DFT results

* GeSb2Te4 (space group R3m): r²SCAN+rVV10 length of lattice vector a 4.223 Å, length of lattice vector c 42.88 Å
* orthorhombic CuGeO3, P at the O position (P(O)) (3-fold site), substitution level 1/24: HSE06+D3(BJ) (remark: not the ground state; doubtful) calculated widest DOS gap near the Fermi level EF 1.319 eV, calculated energy gap between occupied and unoccupied states 1.319 eV, net spin magnetization integrated over the cell 5 Bohr magnetons; vs lab value: undoped CuGeO3 (orthorhombic chain germanate, Pmma): band gap 3.5 eV (optical absorption)
* Ga2Zn2Ca2Sr (space group R-3m), (11-20) facet, 6.7 Å thick film: PBEsol WF 3.2 eV
* Ga4Mn (space group R-3m), W at the Mn position (W(Mn)), substitution level 1/6: PBEsol average DOS within approximately ±0.4 eV of the Fermi level 0.372 states/eV per atom, spin polarization near EF 4.16 %, net spin magnetization integrated over the cell 0.812 Bohr magnetons, maximum atom-resolved spin moment 0.963 Bohr magnetons
* CaGeO3 (space group C2/c), (001) facet, 5.4 Å thick film: HSE06 calculated band gap 4.7 eV
* Bi2Ba5O2 (space group P4/mmm), neutral missing Bi atom (V(Bi)) (12-fold site), 36-atom host supercell: r²SCAN (remark: doubtful: the moment doesn't fit the electron count, so bands are partly filled on this k-mesh) net spin magnetization integrated over the cell 0.500 Bohr magnetons, maximum atom-resolved spin moment 0.009 Bohr magnetons
* NiAgTe2 (space group R-3m), neutral missing Te atom (V(Te)), 28-atom host supercell: PBEsol+DMFT largest lasting magnetic moment of any d shell in the paramagnetic regime 0.168 Bohr magnetons, largest instantaneous d-shell magnetic moment 1.017 Bohr magnetons
* Mo8W2Nb (space group C2/m), (100) facet, 16.8 Å thick film: BLYP (remark: doubtful: it includes the strain energy of another functional's geometry) surface formation energy 2.9 J m-2
* In3Sc2YN6 (space group P4mm), neutral antisite Sc on the In sublattice (Sc(In)) (site 1 of 3), 48-atom host supercell: HSE06 calculated widest DOS gap near the Fermi level EF 1.460 eV, calculated energy gap between occupied and unoccupied states 1.460 eV
* In3Ni2 (space group P-3m1), Ir at the In position (Ir(In)) (6-fold site), substitution level 1/18: SCAN+rVV10 average DOS within approximately ±0.4 eV of the Fermi level 0.461 states/eV per atom
* Sr3AlGaAs4 (space group C2): PET-OMAD-S+D3(BJ) (machine-learned potential) ΔEf -0.9 eV per atom
* GaIn3Hf12 (space group P4/mmm), neutral missing Hf atom (V(Hf)) (site 2 of 5), 32-atom host supercell, chemical potentials taken from the elemental phases: PET-MAD-S 1.6 (machine-learned potential) defect formation enthalpy ΔHf 1.5 eV
* Sr3PbTe4 (space group Pmmm), neutral Pb vacancy, 32-atom cell, from the pure elements: r²SCAN+rVV10 (remark: doubtful: it includes the strain energy of another functional's geometry) defect formation enthalpy ΔHf 3.2 eV
* Sc4CNO2 (space group I4/mmm): r²SCAN ΔEf -2.5 eV per atom
* KPtO6I (space group P312): r²SCAN average volume per atom 16 Å^3/atom
* TaZrS2Te2 (space group P3m1), Nb at the Ta position (Nb(Ta)), substitution level 1/4: PET-OMat-S (machine-learned potential) (remark: doubtful: it includes the strain energy of another functional's geometry) substitution energy -0.2 eV
* keatite (SiO2) (space group P43212), Cr substituting for Si (site 1 of 2), 1 in 12: r²SCAN substitution energy 3.8 eV
* VSn3S4Se4 (space group P2/m), Bi substituting for S (next to 3 Sn), 1 in 8: PBEsol+DMFT largest lasting magnetic moment of any d shell in the paramagnetic regime 1.907 Bohr magnetons, largest instantaneous d-shell magnetic moment 2.404 Bohr magnetons
* PbCd2STe2 (space group P3m1), (11-20) surface, 4.7 Å film: MACE-MPA-0 (machine-learned potential) surface formation energy 0.1 J m-2
* LiYF4 (space group I41/a), (101) surface, 9.3 Å film: optB88-vdW (remark: doubtful: it includes the strain energy of another functional's geometry) surface formation energy 1.2 J m-2
* AgKF4 (space group I4/mcm), neutral missing K atom (V(K)), 24-atom host supercell, chemical potentials taken from the elemental phases: TM (remark: doubtful: it includes the strain energy of another functional's geometry) defect formation enthalpy ΔHf 7.2 eV
* Ni2Nb2GeSi (space group Pmc21): OFR2 (remark: doubtful: it includes the strain energy of another functional's geometry) ΔEf -0.6 eV per atom
* paramontroseite VO2 (space group Pnma): LDA average DOS within approximately ±0.4 eV of the Fermi level 0.600 states/eV per atom, spin polarization near EF 67.56 %, maximum atom-resolved spin moment 0.754 Bohr magnetons
* SnGe3 (space group R-3m): PBEsol average DOS within approximately ±0.4 eV of the Fermi level 0.083 states/eV per atom
* Bi5SbS4Te5 (space group Cm), 2D form, 1L: rVV10 electron affinity χ 4.9 eV
* Ga2Pt3Sr (space group P6/mmm), neutral antisite Ga on the Pt sublattice (Ga(Pt)), 36-atom host supercell, chemical potentials taken from the elemental phases: MACE-MPA-0 (machine-learned potential) defect formation enthalpy ΔHf 1.2 eV
* V2ZrCaO8 (space group I-4m2): r²SCAN+D3(BJ)-ATM ΔEf -3.1 eV per atom
* Al3Zn (space group P4/mmm), (110) facet, 4.0 Å thick film: WC (remark: doubtful: it includes the strain energy of another functional's geometry) surface formation energy 1.1 J m-2
* InSc3N4 (space group Pmmn), Mn at the Sc position (Mn(Sc)) (site 2 of 3), substitution level 1/12: r²SCAN+rVV10 calculated energy gap between occupied and unoccupied states 0.147 eV
* TaNb5W2 (space group I4/mmm), (100) surface, 11.4 Å film: PBEsol surface formation energy 2.6 J m-2
* Cu7Co (space group P4/mmm): PBEsol average DOS within approximately ±0.4 eV of the Fermi level 0.728 states/eV per atom, spin polarization near EF -53.58 %, maximum atom-resolved spin moment 1.220 Bohr magnetons
* SrHgO2 (space group R-3m): vdW-DF2 calculated band gap 2.5 eV